Calculated properties

Compound, Symmetry, Case, Functional, Remark, Result, expt.
VSiCSn, R3m, -, PET-OMat-S (machine-learned potential), doubtful: it includes the strain energy of another functional's geometry, formation energy 0.62 eV per atom, -
Co, I4/mmm, -, r²SCAN, doubtful: it relaxed to a cell whose proportions differ from the given one's by over 8%, density of states within about 0.2 eV of the Fermi level 0.936 states/eV per atom; mean Fermi velocity 5.002 10⁵ m/s; spin polarisation near the Fermi level -71.74 %; largest spin moment on one atom 2.069 μB, "Co (P63/mmc): ordered moment 1.72 μB (for Co, 0 K, neutron diffraction)"
CoRu, Pm-3m, -, PET-OMat-S (machine-learned potential), -, volume 12.5 Å³ per atom, -
SnGe, Imm2, -1% uniaxial strain along [010], PBEsol, -, volume 28.4 Å³ per atom, -
MgF2, R-3m, -, PBE+D3(BJ), -, elastic constant C33 32.33 GPa; elastic constant C44 23.95 GPa; Poisson's ratio (Hill average) 0.219, MgF2 (P42/mnm): Poisson's ratio 0.269
MgCo7O8, P3m1, "+1.5% uniaxial strain along [0001], other dimensions held", PBEsol+U, not the ground state, largest spin moment on one atom 2.748 μB, -
α-BiFeO3, -, "-4.5% biaxial strain in the (0001) plane, other dimensions held", PBE, not the ground state; doubtful, energy relative to the unstrained cell 42.86 meV/atom, -
WO3, Pm-3m, -0.5% uniaxial strain along [110], PBEsol, -, "energy relative to the unstrained cell 0.280 meV/atom; uniaxial stress, positive in tension -1.154 GPa", -
PtNi3GeSi3, Pm, -, MACE-MPA-0 (machine-learned potential), without LO-TO splitting, highest zone-center phonon frequency 375 cm⁻¹, -
InGaAl2O6, Cm, "+1% biaxial strain in the (001) plane, other dimensions held", LDA, doubtful, energy relative to the unstrained cell 1.545 meV/atom, -
hexagonal close-packed Ru, -, -, r²SCAN, -, mean Fermi velocity 7.134 10⁵ m/s, -
InAu7O4, C2/m, -, r²SCAN, -, lowest optical phonon at the zone centre (negative if imaginary) 11.20 cm⁻¹, -
MnCoF4, Cmm2, +0.8% uniaxial strain along [010], MACE-MPA-0 (machine-learned potential), -, "energy relative to the unstrained cell 0.333 meV/atom; uniaxial stress, positive in tension 1.009 GPa", -
WMo2VS8, Imm2, -, r²SCAN, -, density of states within about 0.4 eV of the Fermi level 0.243 states/eV per atom, -
FePb2TaO6, C2/m, -, r²SCAN, doubtful, hole mass (harmonic mean over directions) 0.787 m_e, -
MgCu4O5, P63mc, -, SevenNet-l3i5 (machine-learned potential), doubtful: it relaxed to a cell whose proportions differ from the given one's by over 8%; without LO-TO splitting, highest zone-center phonon frequency 536 cm⁻¹, -
H4AsF, P63mc, -, PBE, without LO-TO splitting, highest zone-center phonon frequency 3277 cm⁻¹, -
ScAlO3, Cm, +1% biaxial strain in the (100) plane, PBE, -, longest distance from O to its first shell of neighbours 2.187 Å; strain normal to the (100) plane -1.085 %, -
NaLiIr2O4, P2/m, -, HSE06@PBE, -, calculated band gap 2.93 eV, -
LuAlTa2O8, P2, -, revPBE, -, volume 11.8 Å³ per atom, -
CsTlAs2F12, P-1, -3.6% biaxial strain in the (001) plane, PBE, -, volume 17.1 Å³ per atom, -
GaB3N2P2, Pmm2, -, optB86b-vdW, -, mean electron effective mass 0.51 electron masses, -
BaPbSn2O6, P4/mmm, +3.6% shear strain between [100] and [001], PBEsol, -, mean electron effective mass 0.22 electron masses, -
Na3Li3CdBr8, C2/m, +0.75% biaxial strain in the (100) plane, PBEsol, doubtful, hole mass (harmonic mean over directions) 1.426 m_e, -
KGaF4, I-4m2, -, LDA, -, calculated smallest direct gap 5.077 eV, -
ZnCd3Te4, P-43m, -3.6% uniaxial strain along [110], LDA, -, lowest optical phonon at the zone centre (negative if imaginary) 33.66 cm⁻¹, -
In3GaN3As, P3m1, +1.5% shear strain between [0001] and [11-20], GFN1-xTB (tight binding), without LO-TO splitting, highest zone-center phonon frequency 450 cm⁻¹, -
Pb2SnNbO6, P4/mmm, at 9 GPa, PBEsol, -, volume 12.8 Å³ per atom, -
NiFe, P4/mmm, +6.75% shear strain between [001] and [110], r²SCAN, -, net magnetic moment 1.72 μB per atom, "unstrained Fe0.5Ni0.5 (alloy, Fm-3m): saturation moment per atom 1.69 μB (experimental value quoted from Swartzendruber et al.)"
FeSb, Cmcm, -0.5% biaxial strain in the (001) plane, PBEsol, -, lattice constant a 3.946 Å; lattice constant b 6.778 Å; lattice constant c 4.996 Å; density 8.830 g/cm³; mean distance to the nearest neighbour 2.543 Å; shortest distance from Fe to its first shell of neighbours 2.498 Å, "unstrained FeSb (hexagonal, P63/mmc): density 8.05 g/cm³ (X-ray diffraction)"
CdZnSeTe, Pm, "+2% biaxial strain in the (001) plane, other dimensions held", PBEsol+D3, -, hole mass (harmonic mean over directions) 0.162 m_e, -
RuPtPdNi, Pmmm, +3% shear strain between [001] and [010], PBEsol, -, density of states within about 0.2 eV of the Fermi level 1.514 states/eV per atom; energy relative to the unstrained cell 5.301 meV/atom; shear stress 4.272 GPa, -